{"compound": "barium magnesium copper arsenide Ba₃Mg₂Cu₂As₄", "space_group": "P-3m1", "system": "+1% axial strain in the [11-20] direction", "method": "TASK", "calculated VBM–CBM gap [eV]": 0.85}
{"compound": "Nb-Fe-Cu compound Nb₄FeCu₃", "space_group": "P4/mmm", "method": "DFT-LDA", "calculated VBM–CBM gap [eV]": 0.00}
{"compound": "barium silicide Ba₅Si", "space_group": "P4/mmm", "method": "HSEsol", "calculated VBM–CBM gap [eV]": 0.00}
{"compound": "InGeTe₃", "space_group": "R-3", "system": "ε_biax = -4.5% in the (0001) plane, all other strains zero", "method": "r2SCAN+D3(BJ)", "calculated VBM–CBM gap [eV]": 0.29}
{"compound": "Na₂SiSe₃", "space_group": "Cmc2₁", "system": "biaxial ε∥ = +0.5%, (001) plane", "method": "DFT (r2SCAN)", "calculated VBM–CBM gap [eV]": 2.71}
{"compound": "Rn", "space_group": "Fm-3m", "method": "r2SCAN+D3(BJ)", "calculated VBM–CBM gap [eV]": 5.51}
{"compound": "SrAu2GeS4", "space_group": "I222", "method": "evGW0@r2SCAN", "calculated VBM–CBM gap [eV]": 1.74}
{"compound": "BiSH", "space_group": "P3m1", "system": "in the unit cell of BiSF", "method": "HSE06+D3(BJ)", "calculated VBM–CBM gap [eV]": 1.08}
{"compound": "strontium titanium fluoride SrTiF₆", "space_group": "R-3m", "method": "hybrid DFT (HSE06)", "calculated VBM–CBM gap [eV]": 6.51}
{"compound": "InLa₄SbSe₂", "space_group": "P2/m", "method": "HISS", "calculated VBM–CBM gap [eV]": 0.00}
{"compound": "lanthanum chromium carbide LaCrC₂", "space_group": "Amm2", "system": "under an applied pressure of 4 GPa", "method": "OFR2", "calculated VBM–CBM gap [eV]": 0.00}
{"compound": "C₃H₅N₃O₈", "space_group": "Cmc2₁", "method": "HSE06+D3(BJ)", "calculated VBM–CBM gap [eV]": 5.61}
{"compound": "chalcopyrite AlLiTe₂", "system": "in the unit cell of LiGaTe₂", "method": "HSE06@PBE", "calculated VBM–CBM gap [eV]": 2.97}
{"compound": "hexagonal WC", "space_group": "P-6m2", "method": "LAK", "calculated VBM–CBM gap [eV]": 0.00, "experiment": "band gap = 0 eV (a metal, no gap)"}
{"compound": "Pt-Ni compound Pt₃Ni", "space_group": "P4/mmm", "method": "hybrid DFT (HSE06)", "calculated VBM–CBM gap [eV]": 0.00}
{"compound": "calcium palladium phosphide CaPdP", "space_group": "P6₃/mmc", "system": "biaxial ε∥ = +2%, (10-10) plane", "method": "rMS-RPBEl", "calculated VBM–CBM gap [eV]": 0.00}
{"compound": "Cr7Si", "space_group": "Pm-3", "method": "DFT-LDA", "calculated VBM–CBM gap [eV]": 0.00}
{"compound": "magnesium mercury zinc sulfide MgHgZnS₃", "space_group": "P3m1", "method": "WC", "calculated VBM–CBM gap [eV]": 0.79}
{"compound": "Ti-Al-Mo compound TiAlMo₅", "space_group": "Fmm2", "system": "under an applied pressure of 6 GPa", "method": "DFT-LDA", "calculated VBM–CBM gap [eV]": 0.00}
{"compound": "AsO₂", "space_group": "C2/c", "method": "evGW0@r2SCAN", "calculated VBM–CBM gap [eV]": 4.08}
{"compound": "4H-GeC", "space_group": "P63mc", "method": "GW (G₀W₀@PBEsol)", "calculated VBM–CBM gap [eV]": 2.82}
{"compound": "aluminum gallium telluride AlGaTe₂", "space_group": "Cm", "system": "biaxial ε∥ = -3%, (001) plane", "method": "HSE06+D3", "calculated VBM–CBM gap [eV]": 1.64}
{"compound": "strontium scandium oxide Sr₂Sc₂O₅", "space_group": "P4/mmm", "system": "-3% axial strain in the [100] direction", "method": "DD-RSH-CAM", "calculated VBM–CBM gap [eV]": 4.92}
{"compound": "Ge₂CdS₂Te", "space_group": "P-3m1", "method": "hybrid DFT (HSE06)", "calculated VBM–CBM gap [eV]": 0.90}
{"compound": "Sn4H6Cl10Ge4", "space_group": "P-1", "method": "optB88-vdW", "calculated VBM–CBM gap [eV]": 2.61}
{"compound": "zirconium molybdenum tungsten oxide ZrMoWO₈", "space_group": "Cm", "system": "+1.5% axial strain in the [010] direction", "method": "evGW0@PBEsol", "calculated VBM–CBM gap [eV]": 4.98}
{"compound": "Co₃PdSiGe₃", "space_group": "Cm", "method": "DFT (PBEsol)", "calculated VBM–CBM gap [eV]": 0.00}
{"compound": "Al₃MnNiPtZr₃", "space_group": "P-6", "method": "DFT (r2SCAN)", "calculated VBM–CBM gap [eV]": 0.00}
{"compound": "MoMnAs", "space_group": "P42/mmc", "method": "HISS", "calculated VBM–CBM gap [eV]": 0.00}
{"compound": "ScSbSe3", "space_group": "P21/m", "method": "DD-r2SCANH", "calculated VBM–CBM gap [eV]": 1.27}
{"compound": "delafossite CuScO₂", "space_group": "R-3m", "method": "DFT (r2SCAN)", "calculated VBM–CBM gap [eV]": 2.51, "experiment": "optical gap = 3.88 eV (3-layer polytype, powder, UV-vis absorption spectra)"}
{"compound": "scandium carbide Sc₂C", "space_group": "P-3m1", "system": "under an applied pressure of 4 GPa", "method": "DFT (r2SCAN)", "calculated VBM–CBM gap [eV]": 0.00}